We ran G0W0 from r2SCAN on trigonal Zr₃Ir₃BiSb₂ (space group P3m1) (start: r²SCAN) and found that its smallest direct quasiparticle gap from G0W0 on top of r2SCAN is 1.58 eV and its energy difference between the lowest direct and fundamental quasiparticle gaps (G₀W₀, r²SCAN starting point) is 0.00 eV. We ran DFT-r2SCAN on NaMn2P2 (space group I4/mmm) and found that its heat of formation is -0.6 eV per atom. We ran DFT-r2SCAN on tetragonal Ni₂CoGa (space group I4/mmm) and found that its magnetic moment is 0.6 μ_B/atom. When brownmillerite C4AF is calculated with a study of an altermagnet's splitting in HSE06 (with r2SCAN's k-mesh correction), the mean AM spin splitting at the HSE06 level is 0.010 eV. When hexagonal Cs₅AuTe₂ (space group P6₃/mmc) is calculated with DFT-PBE, the V/N is 63 A^3/atom. When tetragonal iron orthovanadate (FeVO₄) (space group I4₁md) (transition: Néel) is calculated with PBE+U linear response, mean field, the mean-field T_N from linear-response exchange constants is 281 K. We ran DFT-r2SCAN on trigonal Zr₃Ti₃B₂S₄ (space group P3m1) and found that its bulk modulus B is 151 GPa. When orthorhombic Ca₃InP₃ (space group Pnma) is calculated with HSEsol, the heat of formation is -1.1 eV per atom. When cubic CsPaS₃ (space group Pm-3m) is calculated with DFT-HSE06, the calculated band-gap energy is 2.1 eV. We ran DFT-r2SCAN on TaNiPt (space group Pmma) and found that its V/N is 15 A^3/atom. When monoclinic Nb₄O₅Cl₈ (space group C2) is calculated with DFT-HSE06, the calculated smallest direct band-gap energy Eg,dir is 1.92 eV. When monoclinic LiBa₂B₅O₁₀ (space group P2₁/m) is calculated with DFT-r2SCAN, the heat of formation is -2.8 eV per atom. When Na2PtP (space group P63/mmc) is calculated with DFT-r2SCAN, the ρ is 6.02 g/cc. We ran DFT-r2SCAN on cubic ZrPtBe₂ (space group Fm-3m) and found that its shear modulus G is 75 GPa and its modulus of elasticity is 196 GPa. We ran r2SCAN+rVV10 on triclinic BaBiF₆ (space group P-1) and found that its magnetic moment is 0.0 μ_B/atom. When rhombohedral CrSbO₃ (space group R-3) is calculated with r2SCAN+U, the heat of formation is -1.9 eV per atom. When orthorhombic ThOs₂B₂ (space group Fddd) (non-spin-polarized) is calculated with DFT-r2SCAN, the ρ is 13.89 g/cc, the crystal binding energy relative to isolated atoms is 7.49 eV per atom and the DOS at the Fermi level is 0.27 per eV per atom. When tetragonal NaV₂F₅ (space group I4mm) is calculated with r2SCAN+U, the decomposition energy ΔEd (compound minus competing phases) is 456 meV atom⁻¹. We ran DFT-r2SCAN on orthorhombic CoZnGe (space group Fddd) and found that its ρ is 7.93 g/cc, its decomposition energy ΔEd (compound minus competing phases) is 65 meV atom⁻¹, its crystal binding energy relative to isolated atoms is 3.38 eV per atom and its DOS at the Fermi level is 0.38 per eV per atom. When rhombohedral ordered CoAs₁.₅P₁.₅ (space group R-3) is calculated with DFT-r2SCAN, the V/N is 16 A^3/atom. When monoclinic NaLa₂NbO₆ (space group P2₁/c) is calculated with DFT-HSE06, the calculated band-gap energy is 5.2 eV. We ran DFT-PBE on orthorhombic perovskite calcium titanium trioxide and found that its calculated smallest direct band-gap energy Eg,dir is 2.40 eV. Experimentally, it has a smallest direct gap of 3.5 eV (orthorhombic perovskite, Gamma-Gamma, approximate). When tetragonal Ti₂MoCu (space group P4/mmm) is calculated with DFT-PBE, the ρ is 6.92 g/cc, the decomposition energy ΔEd (compound minus competing phases) is -8 meV atom⁻¹, the crystal binding energy relative to isolated atoms is 5.24 eV per atom and the DOS at the Fermi level is 0.97 per eV per atom. When trigonal TlNi₂S₃ (space group P-3m1) is calculated with DFT-PBE, the V/N is 20 A^3/atom. We ran DFT-HSE06 on monoclinic Ba₃In₂P₄ (space group C2/c) and found that its calculated smallest direct band-gap energy Eg,dir is 1.82 eV. When monoclinic PtI₃Cl (space group Pc) is calculated with r2SCAN+rVV10, the ρ is 6.37 g/cc and the crystal binding energy relative to isolated atoms is 2.62 eV per atom. When elemental silicon (Si) is calculated with PET-OMat, on slabs that it relaxed and DFT didn't, the ⟨γ⟩_Wulff (MLIP-only slab relaxation) is 1.38 J m-2, the area fraction of the dominant facet family in the Wulff shape (slabs relaxed by MLIP only) is 48 %, the equilibrium morphology flatness (slabs optimized with a machine-learning force field alone) is 1, the equilibrium morphology elongation from slabs optimized solely with a machine-learned force field is 1 and the Wulff shape sphericity from slabs relaxed only with a machine-learned potential is 0.97. We ran DFT-HSE06 on monoclinic InThF₇ (space group C2) and found that its calculated smallest direct band-gap energy Eg,dir is 7.08 eV and its ρ is 5.91 g/cc. When trigonal Cs₃Fe₂Cl₉ (space group P-3m1) is calculated with r2SCAN+U, the V/N is 29 A^3/atom. When Cs3Fe2Cl9 (P63/mmc) is measured, the volume is 28.79 Å³/atom (diffraction). We ran DFT-PBE on Rb2GeBr6 (space group Fm-3m) and found that its heat of formation is -1.1 eV per atom. We ran HSEsol on Cs2HfI6 (space group Fm-3m) and found that its heat of formation is -1.4 eV per atom. When Cs2PtSn (space group Cmcm) (no spin) is calculated with DFT-r2SCAN, the V/N is 44 A^3/atom.